ZnCdO2 (space group P-4m2); DFT (r2SCAN); volume: 14.0 Å³/atom
Hf2Ti2CN3 (space group P4mm); revTPSS; volume: 10.8 Å³/atom
Sc2CSe (space group P63/mmc); r²SCAN+D3(BJ)-ATM+SOC; volume: 16.2 Å³/atom
ordered Hf0.5Zr0.25Ti0.25Se2 (space group P3m1); r²SCAN+D3(BJ); volume: 24.5 Å³/atom
Mn1 Rh1 Sn1 Ti1 (space group F-43m); optB88-vdW; volume: 14.9 Å³/atom
B4 Cr1 (space group Immm), (001) plane strained biaxially by +1.6%; DFT (r2SCAN); volume: 7.6 Å³/atom; vs experiment: unstrained B4 Cr1 (Immm): volume 7.45 Å³/atom (diffraction)
ordered Hg0.5Mg0.5Se (space group Pmc21); DFT (r2SCAN); volume: 27.9 Å³/atom
CsZnCdBO3Cl2 (space group R3); r²SCAN+D3(BJ); volume: 24.6 Å³/atom
Au5 Ge1 Sb1 (space group P4/mmm); MACE-MPA-0 (machine-learned potential); volume: 20.0 Å³/atom
Co1 Ni3 (space group I4/mmm); hybrid DFT (HSE06) (remark: doubtful: it relaxed to a cell whose proportions differ from the given one's by over 8%); volume: 11.2 Å³/atom
Ba1 Nb1 O8 P2 (space group C2/m), +0.75% [100] uniaxial strain; MACE-MPA-0 (machine-learned potential); volume: 15.5 Å³/atom
Al4 As1 N3 (space group Cm); SOGGA11; volume: 12.9 Å³/atom
H1 La1 S1 Te1 (space group Pm); DFT (PBEsol); volume: 25.1 Å³/atom
F6 Ge1 Sr1 (space group R-3m); DFT (PBEsol); volume: 12.5 Å³/atom
Cu3VSSe3 (space group R3m); PET-OMAD-S+D3(BJ) (machine-learned potential); volume: 19.1 Å³/atom
RbSc2Cl7 (space group Cmmm), +3% biaxial strain in the (001) plane; DFT-LDA; volume: 25.8 Å³/atom
Al3 In3 P2 Sb4 (space group P3m1), under an applied pressure of 3 GPa; HISS; volume: 27.3 Å³/atom
InGaAlBAs3N (space group P1); PET-MAD-S 1.6 (machine-learned potential); volume: 18.0 Å³/atom
Zr2Ge (space group P4/nmm); vdW-DF2; volume: 21.6 Å³/atom
Mg2 O3 Ta1 (space group P-3m1); MS1; volume: 9.7 Å³/atom
Ca1 Ge2 Pt1 Si1 (space group I4mm), (110) plane strained biaxially by +2.4%; SCAN; volume: 19.1 Å³/atom
ordered CdSe0.4Te0.6 (space group I-4m2); DFT (PBEsol); volume: 31.7 Å³/atom
Al1 Mn1 Si1 (space group I4mm); BEEF-vdW; volume: 12.2 Å³/atom
ZrTi3N2 (space group Amm2); mBEEF; volume: 13.1 Å³/atom